HfNb2VC4 in #160 by PET-MAD-S 1.6 (machine-learned potential) -> formation energy -0.76 eV per atom
cubic gallium(III) arsenide by revPBE -> volume 24.5 Å³ per atom; vs experiment: volume 22.59 Å³/atom (diffraction)
InAl2N2P in #156, nitrogen-site carbon (next to 3 Al and 1 In), 12.5% C by DFT-r2SCAN -> lattice constant a 3.449 Å, lattice constant c 8.860 Å, mean distance from the doped site to its 4 nearest neighbours 2.072 Å, change in volume per atom -0.080 %
RuOCl2 in #71, atomically thin sheet, 3 layers by DFT (LDA) -> work function 5.93 eV
rubidium tetrafluoromanganate(II) in #69, manganese-site copper, 1 in 4 by optB88-vdW -> net spin moment of the cell 4.027 μB, largest spin moment on one atom 4.507 μB
epsilon-Au3In, (100)-oriented surface, 4.7 Å film by PBE+D3(BJ) (remark: doubtful: it includes the strain energy of another functional's geometry) -> surface energy 1.29 J/m²
Si5Ge7N16 in P1 by DFT-PBEsol (remark: doubtful: it includes the strain energy of another functional's geometry) -> formation energy -0.69 eV per atom
ordered W0.5Mo0.5S2 in #187, sulfur-site iodine (next to 3 W), 1 in 16 by PBE+D3(BJ) -> lattice constant a 3.162 Å, lattice constant c 12.36 Å, mean distance from the doped site to its 3 nearest neighbours 2.782 Å, change in volume per atom 2.841 %
ε-Cu3Sb in Pmmn, (100) surface, 6.4 Å film by DFT-r2SCAN -> density of states within about 0.2 eV of the Fermi level 0.237 states/eV per atom
ordered HfGe0.5Si0.5O4 in #5, hafnium-site tantalum (site 2 of 2), 1 in 4 by BLYP -> net spin moment of the cell 1 μB, largest spin moment on one atom 0.698 μB
SnSi2 in I41/amd, (110) surface, 3.5 Å film by DFT-r2SCAN -> calculated band gap 0.00 eV
Ta2NbGe3Si3 in #5 by DFT-PBE -> shortest distance between two atoms 2.622 Å
ordered Mg0.2Zn0.8S in #44 by DFT-r2SCAN -> calculated band gap 2.90 eV
MgCdZn2O4 in I-42m by DFT-PBEsol (remark: doubtful) -> mean electronic relative permittivity 5.185, long-wavelength refractive index (mean over directions) 2.277
cubic spinel zinc thioaluminate, neutral zinc vacancy, 28-atom cell by DFT-PBEsol (remark: doubtful: the moment doesn't fit the electron count, so bands are partly filled on this k-mesh) -> calculated widest gap near the Fermi level 2.207 eV, calculated gap between filled and empty levels 0.000 eV; vs experiment: undoped ZnAl2S4 (spinel, Fd-3m): band gap 3.42 eV
6H-zinc(II) sulfide by PBE0@PBE -> calculated smallest direct gap 3.947 eV; vs experiment: band gap 3.84 eV (6H)